DFT results

Q: What does PBEsol give for CuRuTa2 (space group I4/mmm, #139)?
A: The c13 is 192.3 GPa, the c33 is 346.9 GPa, the c44 is 111.3 GPa, the orientationally averaged unscreened plasma frequency is 5.726 eV, the free-carrier plasma energy in the ab plane is 5.826 eV and the bare c-axis plasma frequency ωp,c is 5.518 eV.

Task: estimate the PBEsol result for AlGaN2 (space group R3m, #160).
Answer: c13 85.62 GPa, c33 412.5 GPa, c44 95.03 GPa, Hill-averaged Poisson ratio 0.261, HV (empirical estimate) 16.79 GPa and longitudinal acoustic velocity (polycrystalline average) 8.523 km s⁻¹

Task: estimate the PBEsol result for hcp Y (at 2 GPa).
Answer: c13 29.94 GPa, c33 92.57 GPa, c44 25.97 GPa, Hill-averaged Poisson ratio 0.261, longitudinal acoustic velocity (polycrystalline average) 4.101 km s⁻¹ and isotropic aggregate VS 2.331 km s⁻¹
Experiment gives Y (P63/mmc) at ambient pressure a C13 of 21 GPa, a C33 of 76.9 GPa, a C44 of 24.3 GPa (295 K, measured values compiled by Hearmon), a Poisson's ratio of 0.243 (298 K) and a longitudinal speed of sound of 4.38 km/s. Experiment gives Y (α, P63/mmc) at ambient pressure a transverse speed of sound of 2420 m/s.

Task: estimate the PBEsol result for WSiC2 (space group P3m1).
Answer: c13 130.5 GPa, c33 495.0 GPa, c44 72.35 GPa, orientationally averaged unscreened plasma frequency 3.830 eV, free-carrier plasma energy in the ab plane 3.763 eV and bare c-axis plasma frequency ωp,c 3.959 eV

Q: What does PBEsol give for chalcopyrite AlCuTe2?
A: The c13 is 47.10 GPa, the c33 is 79.31 GPa, the c44 is 34.14 GPa, the Hill-averaged Poisson ratio is 0.308, the longitudinal acoustic velocity (polycrystalline average) is 4.143 km s⁻¹ and the isotropic aggregate VS is 2.181 km s⁻¹.

Task: estimate the PBEsol result for ZnSiN2 (space group P3m1, #156).
Answer: c13 92.95 GPa, c33 405.2 GPa, c44 73.65 GPa, Hill-averaged Poisson ratio 0.282, longitudinal acoustic velocity (polycrystalline average) 8.032 km s⁻¹ and isotropic aggregate VS 4.428 km s⁻¹

Task: estimate the PBEsol result for NbHfSi2 (space group P4/mmm, #123).
Answer: c13 40.62 GPa, c33 343.3 GPa, c44 22.40 GPa, orientationally averaged unscreened plasma frequency 4.410 eV, free-carrier plasma energy in the ab plane 4.246 eV and bare c-axis plasma frequency ωp,c 4.721 eV

Task: estimate the PBEsol result for AlB2N2P (space group I-4m2) (-1.2% biaxial strain in the (001) plane).
Answer: c13 143.6 GPa, c33 425.9 GPa, c44 203.0 GPa, strain energy 3.563 meV per atom, ⟨σ∥⟩ (tension positive) -5.129 GPa and Hill-averaged Poisson ratio 0.205

Task: estimate the PBEsol result for Zn2MgTe3 (space group P3m1, #156).
Answer: c13 27.93 GPa, c33 81.97 GPa, c44 14.68 GPa, Hill-averaged Poisson ratio 0.321, longitudinal acoustic velocity (polycrystalline average) 3.713 km s⁻¹ and isotropic aggregate VS 1.907 km s⁻¹

Task: estimate the PBEsol result for InAlP2 (space group P3m1) (-3% biaxial strain in the (0001) plane).
Answer: c13 51.91 GPa, c33 176.1 GPa, c44 28.08 GPa, strain energy 21.79 meV per atom, ⟨σ∥⟩ (tension positive) -5.230 GPa and Hill-averaged Poisson ratio 0.319

Task: estimate the LDA result for AlGa2P2As (space group I-4m2, #119).
Answer: c13 63.96 GPa, c33 128.3 GPa, c44 61.33 GPa, Hill-averaged Poisson ratio 0.265, HV (empirical estimate) 7.264 GPa and longitudinal acoustic velocity (polycrystalline average) 6.104 km s⁻¹

Task: estimate the PBEsol result for GeSiC2 (space group R3m, #160) (+2.4% biaxial strain in the (0001) plane).
Answer: c13 30.18 GPa, c33 429.6 GPa, c44 108.8 GPa, strain energy 19.02 meV per atom, ⟨σ∥⟩ (tension positive) 10.61 GPa and Hill-averaged Poisson ratio 0.145